| compound | space group | system | theory | remark | result | measured |
|---|---|---|---|---|---|---|
| orthorhombic In3 N8 Sc3 Y2 | Cmm2 | - | DFT (r2SCAN) | - | volume 12.7 Å^3/atom | - |
| monoclinic As5 Mo2 P1 Ta2 W2 | Cm | - | DFT-PBE | - | D(E) averaged from about 0.4 eV below to about 0.4 eV above E_F 0.470 states/eV per atom; energy of mixing ΔE_mix (reference states: TaWMoP3 and TaWMoAs3, both in space group Amm2) 10.82 meV per atom | - |
| NbSe2 | P63/mmc | sheet, 2 layers | rVV10 | - | workfunction 5.68 eV | NbSe2 (P63/mmc): work function = 5.9 eV |
| 2H β-GaSe | - | sheet, 3 layers thick | rev-vdW-DF2 | - | CBM depth below vacuum 4.40 eV | GaSe (phase not stated): electron affinity = 3.35 eV |
| cubic P4 Sb2 Zn3 | P-43m | - | SevenNet-0 (machine-learned potential) | - | volume 23.2 Å^3/atom | - |
| Ga2 O3 | - | (100) film, roughly 12 Å in thickness, outermost Ga sites occupied by In | DFT (LDA) | - | ionization potential (IP) 7.18 eV | - |
| rutile FeF2 | P42/mnm | neutral F vacancy, 24-atom cell | DFT (r2SCAN) | - | net spin magnetic moment per cell 1 μB; highest spin magnetic moment among all atomic sites 3.740 μB | - |
| Al2PAs | P3m1 | - | hybrid DFT (HSE06) | - | calculated E_g 2.40 eV | - |
| Ga5P2As3 | Imm2 | (100) surface, 5.9 Å film | DFT (r2SCAN) | - | CBM depth below vacuum 4.83 eV | - |
| trigonal Ge2 Sn1 | P3m1 | neutral F at an interstitial site, supercell of 24 atoms | TPSS | - | D(E) averaged from about 0.4 eV below to about 0.4 eV above E_F 0.133 states/eV per atom | - |
| D024 HfPd3 | P63/mmc | - | PET-OMAD-S (machine-learned potential) | - | volume 15.5 Å^3/atom | volume = 15.57 Å³/atom (diffraction) |
| tetragonal Nb1 O2 | I41/a | - | DFT-PBEsol | - | lattice parameter a 9.600 angstrom; lattice constant c 5.990 angstrom | - |
| Ti2CSn MAX phase | - | Ta at the Ti position, 25% Ta-doped | DFT-PBEsol | - | D(E) averaged from about 0.4 eV below to about 0.4 eV above E_F 0.493 states/eV per atom | - |
| In4AlGa3P6As2 | Pm | - | DFT-PBE | - | energy of mixing ΔE_mix (reference states: In2Ga2P3As and In2Al2P3As, both in space group R3m) 0.808 meV per atom | - |
| (10-10) trigonal Mo1 N2 V1 surface | P-3m1 | thickness t = 4.8 Å | DFT-PBEsol | - | ⟨d_NN⟩ 2.010 angstrom; height difference between the highest and lowest nuclei in the film 3.666 angstrom; separation of the closest pair of atoms 1.966 angstrom | - |
| hP12-WB2 | P63/mmc | - | AM05 | - | D(E) averaged from about 0.4 eV below to about 0.4 eV above E_F 0.265 states/eV per atom | - |
| rhombohedral Br1 Cl1 N2 Zr2 | R3m | sheet, 1-layer | SevenNet-l3i5+D3(BJ) (machine-learned potential) | - | cleaving energy 0.29 J/m^2 | - |
| alpha-quartz SiO2 | P3221 | N substituting for O, 16.7% N | DFT-PBEsol | doubtful | highest spin magnetic moment among all atomic sites 0.508 μB | - |
| (010) orthorhombic RuTe2 surface | - | thickness t = 6.4 Å | DFT-PBE | - | CBM depth below vacuum 4.57 eV | - |
| trigonal ordered Cd0.25Zn0.75Te | P3m1 | neutral Cd self-interstitial, 32-atom supercell, referenced to the pure elements | PBEsol+D3(BJ) | - | energy of formation 1.75 eV | - |
| Ru | - | (10-10) film, approximately 12 Å thick | DFT-PBE | - | lattice parameter a 2.719 angstrom; b lattice parameter 4.294 angstrom; ⟨d_NN⟩ 2.636 angstrom; z_max − z_min of the atomic positions 9.987 angstrom | - |
| (001) CrB-type CaSi surface | Cmcm | thickness t = 5.8 Å | optB88-vdW | - | workfunction 3.75 eV | - |
| cubic As1 Ga4 N3 | P-43m | - | DFT-PBE | - | energy of mixing ΔE_mix (reference states: GaN and GaAs, both in space group F-43m) 284.8 meV per atom | - |
| monoclinic Co2 Fe1 Pd3 | Cm | - | DFT-PBEsol | doubtful | D(E) averaged from about 0.4 eV below to about 0.4 eV above E_F 0.973 states/eV per atom; spin polarization near the Fermi level -66.75 % | - |
| cubic Co4 Hf1 Mo1 | F-43m | neutral Co on the Mo site, 24-atom supercell, referenced to the pure elements | MACE-MPA-0 (machine-learned potential) | - | energy of formation -0.08 eV | - |
| trigonal O2 Ti1 | P3121 | - | MACE-MPA-0 (machine-learned potential) | - | volume 19.7 Å^3/atom | O2 Ti1 (P42/mnm): volume = 10.41 Å³/atom (diffraction) |
| InTe | R3m | sheet, 1 layer | r²SCAN+D3(BJ) | doubtful: it includes the strain energy of another functional's geometry | enthalpy of formation -0.39 eV/atom | - |
| orthorhombic Al1 As2 In3 P2 | Fmm2 | - | DFT-PBE | - | volumetric mass density 4.599 g/cm3; ⟨d_NN⟩ 2.496 angstrom; lattice parameter a 8.401 angstrom; b lattice parameter 8.431 angstrom; lattice constant c 11.89 angstrom; mean bond length at the In site for 4-fold coordination 2.624 angstrom | - |
| Pt1 S2 Se2 Sn1 | - | sheet | DFT (r2SCAN) | - | CBM depth below vacuum 4.74 eV | - |
| alpha-PbO2-type SnO2 | Pbcn | (100) surface, 4.7 Å film | DFT-PBE | - | ionization potential (IP) 7.68 eV | SnO2 (rutile, P42/mnm): ionisation energy = 8.5 eV |
| trigonal Ge1 Se2 | P-3m1 | - | optB86b-vdW | - | volume 23.0 Å^3/atom | - |
| (10-10) rhombohedral Cd1 Pb1 Te2 surface | R-3m | thickness t = 7.8 Å | DFT (r2SCAN) | doubtful: it includes the strain energy of another functional's geometry | surface energy 0.29 J/m^2 | - |